* SbAs [R-3m]: DFT (r2SCAN) density 6.04 g/cm³, energy above competing phases 10 meV/atom, cohesive energy 2.70 eV/atom, states at Fermi level 0.09 per eV per atom [expt.: SbAs (allemontite, R-3m): density 6 g/cm³]
* SbO2 [P-1]: DFT (r2SCAN) volume 17.7 Å³/atom [expt.: SbO2 (Pna21): volume 12.81 Å³/atom (diffraction)]
* ordered Sr0.375Ca0.625MnO3 [Pmc21]: DFT (r2SCAN) formation energy -2.60 eV/atom
* PtS [P42/mmc]: hybrid DFT (HSE06) volume 18.6 Å³/atom [expt.: volume 18.36 Å³/atom (diffraction)]